Calculated properties

xenotime-type scandium arsenate, (1 1 0) slab, film 9.7 angstroms in thickness by LDA -> electron affinity 5.07 eV
PbSnSe2Te in R3m, I substituting for Te, 1 in 7 by r2SCAN+rVV10 (remark: doubtful: it includes the strain energy of another functional's geometry) -> substitution energy -0.79 eV
AgCuNiSn in F-43m, (110) surface, 4.4 Å film by LDA -> work function 4.42 eV
Ga4TeSeS2 in P3m1 by PBEsol+D3(BJ) -> bulk modulus 40 GPa
selenium (Se) in Cmmm by PBEsol -> density of states within about 0.4 eV of the Fermi level 0.546 states/eV per atom
Cd2MgTe3 in P3m1, (11-20) slab, film 7.0 angstroms in thickness by PBE+D3(BJ) -> calculated band gap 1.80 eV
AlAuS3 in Cc, (0 1 0) slab, film 16.9 angstroms in thickness by PET-OMat-S (machine-learned potential) -> surface energy 0.09 J/m²
GeBi2Sb2Te7 in P3m1 by PBEsol (remark: doubtful: it includes the strain energy of another functional's geometry) -> energy of formation -0.17 eV per atom
ZnMgCl4, sheet by AM05 -> electron affinity 3.15 eV
PtNiAs4 in P21/c, substitutional Sn impurity at the As site (Sn_As) (next to 1 As, 2 Ni and 1 Pt), site fraction 1/16 by PET-MAD-S 1.6 (machine-learned potential) -> substitution energy 0.52 eV
Sn2Ti2AsSe7 in P3m1, dopant pair: middle by PBE+D3(BJ) -> calculated gap between filled and empty levels 0.000 eV
SnGe2N4 in Cc, substitutional Fe impurity at the Ge site (Fe_Ge) (site 2 of 2), 25% Fe substitution by PBE -> calculated gap between filled and empty levels 0.000 eV
AlGaSb2 in R3m, (11-20) slab, film 4.4 angstroms in thickness by HSE06@PBE -> calculated band gap 1.72 eV
ZrHfSr2O6 in P4/mbm by PBE (remark: doubtful: it includes the strain energy of another functional's geometry) -> energy of formation -3.30 eV per atom
cotunnite-type tin(II) chloride in Pnma by rev-vdW-DF2 -> lattice constant a 7.713 Å, lattice constant b 4.385 Å, lattice constant c 9.198 Å [experiment: a = 7.793, b = 4.43, c = 9.207 Å (diffraction, on the paper's own axes)]
Al4InSb5 in Imm2 by PBE -> lattice constant a 4.463 Å, lattice constant b 22.30 Å, lattice constant c 6.303 Å
ZrHfSi2O8 in I-4m2, neutral Si vacancy (V_Si) (site 1 of 2), 36-site supercell, all Δμ = 0 relative to the elemental phases by PBE -> defect formation energy 14.73 eV
B2 ruthenium aluminide, (1 1 0) slab, film 16.8 angstroms in thickness by r2SCAN+rVV10 -> work function 4.86 eV
Cd3MgO4 in Amm2 by SCAN -> mean electron mass 0.17 electron masses
GaInSeTe in R3m, sheet, 3 ML by HSE06@PBE -> calculated smallest direct gap 1.341 eV
baddeleyite-type hafnium dioxide by HSEsol -> calculated band gap 5.53 eV [experiment: band gap 5.7 eV (monoclinic)]
TlAlPt4P3I3 in P3m1 by PW91 (remark: doubtful: it includes the strain energy of another functional's geometry) -> energy of formation -0.24 eV per atom
Ga3AlAg4O8 in R-3m by LAK -> mean electron mass 0.40 electron masses
Al2Ga3P2As3 in Cm by PBEsol -> volume 21.7 Å³ per atom